DFT results

DFT (r2SCAN) gives B5N2P2As (space group I-4m2) (at 5 GPa) (remark: without LO-TO splitting) a highest zone-center phonon of 960 cm-1.
hybrid DFT (HSE06) predicts that the yttrium zinc silicide YZn$_2$Si (space group Amm2) (in the YZn$_2$Ga lattice) has a calculated band gap of 0.00 eV.
DFT-PBEsol predicts that Cd$_3$MgS$_2$Te$_2$ (space group R3m) has a shear modulus (Hill average) of 14.52 GPa, a Young's modulus (Hill average) of 39.51 GPa, an elastic constant C11 of 70.27 GPa, an elastic constant C12 of 36.57 GPa, an elastic constant C13 of 33.23 GPa and an elastic constant C33 of 78.06 GPa.
GW (G0W0@HSE06) gives NaAgCdGeSe4 (space group I-4) (+0.5% uniaxial strain along [100]) a calculated band gap of 2.22 eV.
DFT (r2SCAN) predicts that zincblende BP (space group F$\bar{4}$3m) (biaxially strained by -1% in the (110) plane) has a calculated smallest direct gap of 3.538 eV. When BP (F-43m) is measured, the smallest direct gap is 4.25 eV (film, photo- and electroreflectance).
DFT (LDA) gives the barium calcium ruthenium oxide Ba$_2$CaRuO$_6$ (space group I4/m) (remark: not the ground state) a density of states within about 0.2 eV of the Fermi level of 0.632 states/eV per atom, a spin polarisation near the Fermi level of 50.66 % and a largest spin moment on one atom of 0.898 μB.
PBEsol+U predicts that Ag$_2$HgSe$_4$Si (space group I$\bar{4}$2m) has a volume of 25.2 Å³/atom.
DFT (r2SCAN) predicts that the cesium silver gold iodide Cs$_6$AgAu$_3$I$_2$ (space group I4mm) has an electron effective mass of 0.38 m_e.
PET-OMat-S (machine-learned potential) gives Zn$_3$Al intermetallic (space group Pm$\bar{3}$m) a highest zone-centre vibration of the computed cell of 238.6 cm⁻¹.
TPSS predicts that Heusler Co$_2$GaMn (space group Fm$\bar{3}$m) (biaxially strained by +1% in the (111) plane) has a density of states within about 0.2 eV of the Fermi level of 0.591 states/eV per atom, a mean Fermi velocity of 1.964 10⁵ m/s, a spin polarisation near the Fermi level of 64.81 % and a largest spin moment on one atom of 2.707 μB. Experiment gives unstrained Co2GaMn (L21, Fm-3m) an ordered moment of 3 μB (for Mn).
HISS gives Al$_2$SSe$_3$Sn$_2$ (space group Fmm2) (uniaxial strain ∥ [010]: -1.5%) a volume of 25.5 Å³/atom.
r²SCAN+SOC predicts that TiTa$_2$W$_3$ intermetallic (space group Cmm2) has a density of states within about 0.2 eV of the Fermi level of 0.926 states/eV per atom.